BeZn2CdTe4 (P-42m, no. 111) was studied in hybrid DFT (HSE06), where its formation energy equals -0.54 eV per atom.
Within rMS-RPBEl, Hf4GeC2S (P-6m2, no. 187) is found to have a computed band gap of 0.00 eV.
Within DFT (LDA), Ca2Mg2Se3S (Amm2) is found to have an electron effective mass of 0.22 electron masses.
Within DFT-PBEsol, Rb2TiBr6 (I4/m, no. 87) (using the Rb2ZrBr6 cell parameters) (remark: without LO-TO splitting) is found to have a highest zone-center phonon of 249 cm⁻¹.
Fr2Mn2BrCl5 (Amm2, no. 38) (uniaxially strained by +2.4% along [100]) was studied in hybrid DFT (HSE06) (remark: not the ground state), where its lattice constant a equals 6.539 Å, its lattice constant b equals 7.590 Å, its lattice constant c equals 13.10 Å, its density equals 4.155 g/cm³, its mean distance to the nearest neighbour equals 2.815 Å and its shortest distance from Br to its first shell of neighbours equals 2.731 Å.
Within DFT-PBEsol, Na2BeGeSeS3 (P1) is found to have a static dielectric constant of 9.8.
RuPt (P4/mmm, no. 123) was studied in PET-OMat-S (machine-learned potential) (remark: without LO-TO splitting), where its highest zone-center phonon equals 191 cm⁻¹.
CaRh2Zn2B (P4/mmm, no. 123) was studied in PET-OMat-S (machine-learned potential) (remark: without LO-TO splitting), where its highest zone-center phonon equals 542 cm⁻¹.
Within PET-OMat-S (machine-learned potential), half-Heusler ZrCoBi is found to have a mean lattice thermal conductivity at 300 K of 15.96 W/(m K) and a mean lattice thermal conductivity at 300 K with a single isotope of each element of 16.30 W/(m K). In the lab, ZrCoBi (F-43m) shows a thermal conductivity of 8.9 W/(m K) (polycrystal, 295 K, less the electrons' part, laser flash).
Rb3TeF (Pm-3m) was studied in r2SCAN+D3(BJ)-ATM, where its mean electronic relative permittivity equals 3.439, its long-wavelength refractive index (mean over directions) equals 1.854 and its birefringence (extraordinary less ordinary index) equals 0.000.
Within HSE12s, TiTaMo4 (Cmmm, no. 65) is found to have a density of states within about 0.2 eV of the Fermi level of 0.466 states/eV per atom.
Within MACE-MPA-0 (machine-learned potential), Ta3Nb3Ir2 (R32, no. 155) is found to have a formation energy of -0.43 eV per atom.
Within DD-r2SCANH, Al4P3As (I-42m) (+2.4% uniaxial strain along [001], other dimensions held) is found to have a computed smallest direct gap of 2.493 eV.
NaLuSb2O6 (R3, no. 146) was studied in DFT (r2SCAN) (remark: doubtful: two programs disagree under PBEsol), where its hole mass (harmonic mean over directions) equals 1.743 m_e.
Within SG4, CdSiF6 (R-3, no. 148) is found to have a volume of 13.1 Å³ per atom.
Within r2SCAN+rVV10, CoPt7Ge2 (Cm, no. 8) is found to have a spin polarisation near the Fermi level of -8.30 % and a largest spin moment on one atom of 2.109 μB.
Within hybrid DFT (HSE06), SrCd2Sn2 (I4/mmm, no. 139) (using the SrCd2Ge2 cell parameters) is found to have a density of states within about 0.2 eV of the Fermi level of 0.295 states/eV per atom.
Zr3TiV2C6 (P3m1, no. 156) was studied in hybrid DFT (HSE06), where its formation energy equals -0.75 eV per atom.
BaGeAs2O8 (C2/m) (-0.5% biaxial strain in the (001) plane) was studied in DFT-PBEsol, where its volume equals 13.8 Å³ per atom.
Within MACE-MPA-0+D3(BJ) (machine-learned potential), BaCaBiAsO6 (R3) is found to have a shear modulus (Hill average) of 54.28 GPa, a Young's modulus (Hill average) of 142.1 GPa, an elastic constant C11 of 216.2 GPa, an elastic constant C12 of 100.5 GPa, an elastic constant C13 of 73.96 GPa and an elastic constant C33 of 193.7 GPa.
Within DFT-PBEsol, Li2ZnSnSe2Te2 (C2) (remark: doubtful) is found to have a mean electronic relative permittivity of 7.851 and a long-wavelength refractive index (mean over directions) of 2.802.
Within DFT (r2SCAN), Au4BC (P4/mmm, no. 123) is found to have a computed band gap of 0.00 eV.
Within DD-r2SCANH, K2ZnSiS4 (I-4) is found to have a computed smallest direct gap of 5.422 eV.
Within r2SCAN+SOC, fluorite-type PtAl2 is found to have a density of states within about 0.2 eV of the Fermi level of 0.380 states/eV per atom.
Within DFT-PBEsol, Ca2SSe (P4/mmm, no. 123) is found to have a long-wavelength refractive index (mean over directions) of 2.350 and a birefringence (extraordinary less ordinary index) of -0.005.
Within optB88-vdW, SnCl2 (C2/m) is found to have a computed band gap of 2.06 eV. Measurements on SnCl2 (Pnma) find a band gap of 3.9 eV (300 K, diffuse reflectance).
Within PET-OMat-S (machine-learned potential), SnGe2N4 (Imma) (+1.5% biaxial strain in the (010) plane) is found to have a mean lattice thermal conductivity at 300 K of 16.40 W/(m K) and a mean lattice thermal conductivity at 300 K with a single isotope of each element of 17.02 W/(m K).
RhCu2 (C2/m) was studied in DFT (LDA), where its volume equals 11.9 Å³ per atom.
Within DFT (r2SCAN), hexagonal close-packed Ir (ε_biax = +1.2% in the (11-20) plane) is found to have a density of states within about 0.2 eV of the Fermi level of 1.161 states/eV per atom, a mean Fermi velocity of 5.447 10⁵ m/s, an energy relative to the unstrained cell of 9.043 meV/atom and a mean in-plane stress, positive in tension of 8.196 GPa.
Within PBEsol+U+D3(BJ), Cu2HfBr6 (R-3, no. 148) (remark: doubtful) is found to have a hole mass (harmonic mean over directions) of 0.841 m_e.
Within hybrid DFT (HSE06), Rb2SnZn2Te4 (C2/m, no. 12) is found to have a formation energy of -0.74 eV per atom.
Within hybrid DFT (HSE06), Mg3Ga2O6 (R3m) (-2.4% biaxial strain in the (0001) plane, other dimensions held) is found to have a computed band gap of 4.70 eV.